{"compound": "orthorhombic ordered Cd0.75Zn0.25Te0.75S0.25", "space_group": "#25", "system": "+2% uniaxial strain along [001], other dimensions held", "method": "DFT (PBEsol)", "remark": "without LO-TO splitting", "highest optical phonon frequency at Γ [cm-1]": 248}
{"compound": "rhombohedral ordered CdS0.25Te0.75", "space_group": "#160", "method": "r2SCAN meta-GGA", "remark": "without LO-TO splitting", "highest optical phonon frequency at Γ [cm-1]": 265}
{"compound": "monoclinic ordered Sr0.5Ca0.5I2", "space_group": "#10", "system": "-1% biaxial strain in the (100) plane", "method": "HSE06+D3", "remark": "without LO-TO splitting", "highest optical phonon frequency at Γ [cm-1]": 191}
{"compound": "low cristobalite (O2Si)", "system": "-1% biaxial strain in the (110) plane", "method": "DFT (PBEsol)", "remark": "without LO-TO splitting", "highest optical phonon frequency at Γ [cm-1]": 1172, "lab value": "unstrained O2Si (P41212): highest zone-centre phonon 1196 cm⁻¹ (powder, infrared spectroscopy)"}
{"compound": "Ca2Pt2Ga", "space_group": "Immm", "method": "HSE12", "remark": "without LO-TO splitting", "highest optical phonon frequency at Γ [cm-1]": 225}
{"compound": "hexagonal BaKSb", "space_group": "#194", "method": "DFT (PBEsol)", "remark": "without LO-TO splitting", "highest optical phonon frequency at Γ [cm-1]": 134}
{"compound": "FeSi-type RuSi", "system": "-2% biaxial strain in the (111) plane", "method": "PET-MAD-S 1.6 (machine-learned potential)", "remark": "without LO-TO splitting", "highest optical phonon frequency at Γ [cm-1]": 423}
{"compound": "cubic AgLu2Sn", "space_group": "#225", "method": "rev-vdW-DF2", "remark": "without LO-TO splitting", "highest optical phonon frequency at Γ [cm-1]": 134}
{"compound": "trigonal S6SnTaTi", "space_group": "#156", "method": "r2SCAN+D3(BJ)", "remark": "without LO-TO splitting", "highest optical phonon frequency at Γ [cm-1]": 393}
{"compound": "monoclinic AuInSn", "space_group": "#10", "method": "PET-MAD-S 1.6 (machine-learned potential)", "remark": "without LO-TO splitting", "highest optical phonon frequency at Γ [cm-1]": 156}
{"compound": "Sr2MgZn", "space_group": "P4/mmm", "system": "+1.12% shear strain between [100] and [001]", "method": "PET-OMat-S (machine-learned potential)", "remark": "without LO-TO splitting", "highest optical phonon frequency at Γ [cm-1]": 158}
{"compound": "tetragonal O2Pb", "space_group": "#87", "method": "HSE06 hybrid DFT", "remark": "without LO-TO splitting", "highest optical phonon frequency at Γ [cm-1]": 656, "lab value": "O2Pb (P42/mnm): highest zone-centre phonon 653 cm⁻¹ (Raman)"}
{"compound": "tetragonal BiCaSn2", "space_group": "#123", "method": "SOGGA", "remark": "without LO-TO splitting", "highest optical phonon frequency at Γ [cm-1]": 180}
{"compound": "trigonal BrCaO6Tl", "space_group": "#149", "method": "GAM", "remark": "without LO-TO splitting", "highest optical phonon frequency at Γ [cm-1]": 603}
{"compound": "monoclinic GeLi2S2Se2Sr", "space_group": "#5", "system": "-1% biaxial strain in the (001) plane", "method": "DFT (PBEsol)", "remark": "without LO-TO splitting", "highest optical phonon frequency at Γ [cm-1]": 392}
{"compound": "orthorhombic CGe3Si2Sn2", "space_group": "#38", "system": "-4.5% uniaxial strain along [001]", "method": "r2SCAN meta-GGA", "remark": "without LO-TO splitting", "highest optical phonon frequency at Γ [cm-1]": 539}
{"compound": "monoclinic MoP2", "space_group": "#12", "method": "HISS", "remark": "without LO-TO splitting", "highest optical phonon frequency at Γ [cm-1]": 530}
{"compound": "1T-SiTe2", "space_group": "#164", "system": "+2.4% biaxial strain in the (0001) plane, other dimensions held", "method": "r2SCAN+rVV10", "remark": "without LO-TO splitting", "highest optical phonon frequency at Γ [cm-1]": 328}
{"compound": "tetragonal Ag2Cu2Zn", "space_group": "#139", "method": "DFT (PBEsol)", "remark": "without LO-TO splitting", "highest optical phonon frequency at Γ [cm-1]": 216}
{"compound": "cubic AuCuSr2", "space_group": "#225", "method": "HSE06 hybrid DFT", "remark": "without LO-TO splitting", "highest optical phonon frequency at Γ [cm-1]": 129}
{"compound": "tetragonal AlAsRu", "space_group": "#129", "method": "MACE-MPA-0 (machine-learned potential)", "remark": "without LO-TO splitting", "highest optical phonon frequency at Γ [cm-1]": 309}
{"compound": "AgCu2Al", "space_group": "I4/mmm", "method": "HSE06 hybrid DFT", "remark": "without LO-TO splitting", "highest optical phonon frequency at Γ [cm-1]": 252}
{"compound": "tetragonal Bi2OS2", "space_group": "#129", "system": "+3% biaxial strain in the (001) plane", "method": "vdW-DF-C09", "remark": "without LO-TO splitting", "highest optical phonon frequency at Γ [cm-1]": 438}
{"compound": "trigonal CaHInSn", "space_group": "#156", "method": "PET-MAD-S 1.6 (machine-learned potential)", "remark": "without LO-TO splitting", "highest optical phonon frequency at Γ [cm-1]": 1246}
{"compound": "orthorhombic ordered K0.5Li0.5CuBr2", "space_group": "#23", "system": "+1% uniaxial strain along [010], other dimensions held", "method": "CHGNet 0.3.0 (machine-learned potential)", "remark": "without LO-TO splitting", "highest optical phonon frequency at Γ [cm-1]": 285}
{"compound": "orthorhombic Al2Ga2N3P", "space_group": "#35", "system": "+1% biaxial strain in the (001) plane", "method": "PET-MAD-S 1.6 (machine-learned potential)", "remark": "without LO-TO splitting", "highest optical phonon frequency at Γ [cm-1]": 623}
{"compound": "cubic O3Re", "space_group": "#221", "system": "at 12 GPa", "method": "SOGGA", "remark": "without LO-TO splitting", "highest optical phonon frequency at Γ [cm-1]": 813}
{"compound": "tetragonal CaSiZn", "space_group": "#109", "method": "SevenNet-l3i5 (machine-learned potential)", "remark": "without LO-TO splitting", "highest optical phonon frequency at Γ [cm-1]": 317}
{"compound": "tetragonal ordered ZnS0.5Se0.25Te0.25", "space_group": "#121", "method": "r2SCAN meta-GGA", "remark": "without LO-TO splitting", "highest optical phonon frequency at Γ [cm-1]": 293}
{"compound": "InN", "system": "+4.5% shear strain between [1-100] and [0001]", "method": "DFT (PBEsol)", "remark": "without LO-TO splitting", "highest optical phonon frequency at Γ [cm-1]": 559, "lab value": "InN (F-43m): highest zone-centre phonon 457 cm⁻¹ (film, Raman scattering)"}
{"compound": "rhombohedral AlGaMg3Se6", "space_group": "#160", "system": "+3% uniaxial strain along [1-100], other dimensions held", "method": "rVV10", "remark": "without LO-TO splitting", "highest optical phonon frequency at Γ [cm-1]": 333}
{"compound": "CaCuO2", "space_group": "P4/mmm", "system": "+3% biaxial strain in the (100) plane", "method": "SOGGA", "remark": "without LO-TO splitting", "highest optical phonon frequency at Γ [cm-1]": 657, "lab value": "CaCuO2 (infinite-layer, P4/mmm): highest zone-centre phonon 573 cm⁻¹ (film, 300 K, infrared reflectivity)"}